DFT results

tantalum tungsten molybdenum phosphide TaWMo$_2$P$_4$ (Pmm2); r²SCAN; volume: 14.8 Å³/atom
Au$_2$SbBi (P4/mmm); GGA-PBE; volume: 24.3 Å³/atom
Mn$_2$V$_3$SbAs$_3$ (P2/m); GGA-PBE; volume: 16.3 Å³/atom
Si2CGe (R3m), -0.5% biaxial strain in the (0001) plane; PET-OMat-S (machine-learned potential); volume: 15.2 Å³/atom
tantalum titanium silicide TaTiSi$_2$ (Cmmm); GGA-PBEsol; volume: 14.9 Å³/atom
B2 RuZr (Pm$\bar{3}$m), at 5 GPa; GGA-PBEsol; volume: 16.5 Å³/atom [measured: RuZr (Pm-3m) at ambient pressure: volume 17.21 Å³/atom (diffraction)]
WMo5 (P2/m), -1.5% uniaxial strain along [100]; PET-OMat-S (machine-learned potential); volume: 15.8 Å³/atom
molybdenum vanadium sulfide MoVS$_4$ (P$\bar{6}$m2), at 1.5 GPa; rev-vdW-DF2; volume: 16.9 Å³/atom
Fe2Co2Ni (R3m), -3% biaxial strain in the (0001) plane; SevenNet-0 (machine-learned potential); volume: 10.3 Å³/atom
GaIn$_6$Te$_6$Se (R3m); GGA-PBEsol; volume: 27.9 Å³/atom
manganese indium gallium oxide MnInGaO$_4$ (R3m); SevenNet-l3i5 (machine-learned potential) (remark: not the ground state); volume: 12.6 Å³/atom
Cs2MnF6 (Fm-3m); PET-OMat-S (machine-learned potential); volume: 21.3 Å³/atom
MgLi$_2$In intermetallic (Fm$\bar{3}$m); GGA-PBE; volume: 18.9 Å³/atom
IrCo$_5$ intermetallic (Cmmm), -3% uniaxial strain along [100]; MACE-MPA-0 (machine-learned potential); volume: 11.6 Å³/atom
ScBAlN3 (P3m1); PET-MAD-S 1.6 (machine-learned potential); volume: 8.4 Å³/atom
Mg2In3As3 (P4mm); GGA-PBEsol; volume: 21.5 Å³/atom